First-principles data

* AlFe in No. 221, under uniaxial strain of +2% in the [001] direction: EAM (force field) average volume per atom 13.5 Å^3/atom; vs experiment: unstrained AlFe (Pm-3m): volume 12.32 Å³/atom (diffraction)
* CdPbI₄ in P4/mmm: PET-MAD-S 1.6 (machine-learned potential) average volume per atom 38.6 Å^3/atom
* Al<sub>6</sub>NbTi in No. 65, under uniaxial strain of -1.5% in the [100] direction: r²SCAN N(E) within ~0.2 eV of E<sub>F</sub> 0.283 states/eV per atom, elastic strain energy 3.524 meV atom⁻¹, uniaxial stress σ (positive in tension) -4.929 GPa
* MoW<sub>3</sub>S<sub>4</sub>Te<sub>4</sub> in No. 156, (0001) in-plane biaxial strain of +2%, no out-of-plane cell relaxation: rev-vdW-DF2 mean biaxial stress (tension positive) 3.889 GPa
* In<sub>5</sub>Ni<sub>2</sub>Zr<sub>4</sub> in No. 10: GGA-PBE lattice parameter a 7.520 Å, lattice parameter b 3.339 Å, unit cell dimension c 9.061 Å, conventional unit-cell parameter β 94.50 °
* Pb4S2SeTe in Pm: r²SCAN (remark: doubtful) CBM effective mass 0.29 m_e
* Pb<sub>2</sub>GeS<sub>3</sub> in No. 164: GGA-PBE average volume per atom 24.6 Å^3/atom
* Ni<sub>4</sub>CoSi<sub>10</sub> in No. 12: DFT-LDA (remark: doubtful: it includes the strain energy of another functional's geometry) formation energy -0.48 eV/atom